Computed values

Crystal, Symmetry, System, Theory, Remark, Result, expt.
CuF3, C2/m, -, mTASK, -, largest local magnetic moment (spin contribution) 1.115 Bohr magnetons, -
SrAl₂Ge₂O₈, P3̄, -, DD-RSH-CAM, -, computed direct band gap 8.576 eV, -
VMoN, P4/nmm, -, r2SCAN+SOC, -, density of electronic states g(E) within roughly 0.2 eV on either side of the Fermi level 0.563 states/eV per atom, -
BaCoF₆, R3̄m, -, r2SCAN+rVV10, -, largest local magnetic moment (spin contribution) 3.474 Bohr magnetons, -
Ga₂N, P6₃mc, -, r2SCAN+SOC, -, volume per atom 12.4 A^3/atom, -
TeSe₂, C2, "+1.6% strain along [010], no Poisson relaxation", r2SCAN+D3(BJ), without LO-TO splitting, top zone-centre optical mode 198 cm-1, -
LiAg₂NbSeS₃, Cm, -, PBE0, -, volume per atom 28.8 A^3/atom, -
Ta₂PtAl₃, P6₃/mmc, -, hybrid DFT (HSE06), -, computed bandgap energy 0.00 eV, -
BaBiO₃ (barium bismuthate), P1̄, -, vdW-DF2, -, volume per atom 18.1 A^3/atom, BaBiO3 (C2/m): volume 16.35 Å³/atom (diffraction)
CsRbCdZn₂O₄, Cm, -, DFT (PBEsol), -, volume per atom 16.5 A^3/atom, -
CuInSiTe₃Se, P1, -, DFT (PBEsol), doubtful, electron effective mass 0.11 m_0, -
Ca₃NiAl₃Si₂, P6̄2m, -, OFR2, -, volume per atom 19.2 A^3/atom, -
TaRuIrAl, Pmmm, -, DFT (PBEsol), -, bulk modulus K 260 GPa, -
ZrTaZn, Imma, -, DFT (PBEsol), -, bulk modulus K 136 GPa, -
RuNiAl₂, Cmmm, -, DFT (r2SCAN), -, computed bandgap energy 0.00 eV, -
half-Heusler LiInGe, F-43m, -, DFT (PBEsol), -, heat of formation -0.26 eV atom⁻¹, -